{"formula": "rhombohedral Zr₂CoAuSn₂ intermetallic", "sg": "#160", "case": "using the Zr₂IrAuSn₂ cell parameters", "xc": "DFT (PBEsol)", "computed smallest valence-to-conduction band gap at the same k-point [eV]": 0.921}
{"formula": "tetragonal ordered GaP₀.₇₅As₀.₂₅", "sg": "#115", "case": "(001)-plane biaxial strain: -0.8%", "xc": "HSE06@PBE", "computed smallest valence-to-conduction band gap at the same k-point [eV]": 2.145}
{"formula": "monoclinic tantalum oxide (Ta₂O₅)", "sg": "#12", "case": "+1.6% uniaxial deformation along [010]", "xc": "DFT (PBEsol)", "computed smallest valence-to-conduction band gap at the same k-point [eV]": 3.231, "expt.": "unstrained Ta2O5 (Amm2): band gap 4.0 eV (powder, diffuse reflectance)"}
{"formula": "monoclinic InBAlN₃", "sg": "#4", "xc": "HSE06@PBE", "computed smallest valence-to-conduction band gap at the same k-point [eV]": 3.776}
{"formula": "SnZrO3", "sg": "R3m", "case": "+0.5% biaxial strain in the (0001) plane", "xc": "hybrid DFT (HSE06)", "computed smallest valence-to-conduction band gap at the same k-point [eV]": 3.676}
{"formula": "orthorhombic sodium platinum oxide (Na₂PtO₂)", "sg": "#71", "case": "(001)-plane biaxial strain: +1.2%", "xc": "HSE06@PBE", "computed smallest valence-to-conduction band gap at the same k-point [eV]": 3.335}
{"formula": "orthorhombic ordered Hf₀.₂₅Ti₀.₇₅O₂", "sg": "#65", "xc": "hybrid DFT (HSE06)", "computed smallest valence-to-conduction band gap at the same k-point [eV]": 3.617}
{"formula": "SnZrGe2Si2N8", "sg": "Pm", "case": "-3% biaxial strain in the (010) plane", "xc": "DFT (r2SCAN)", "computed smallest valence-to-conduction band gap at the same k-point [eV]": 2.361}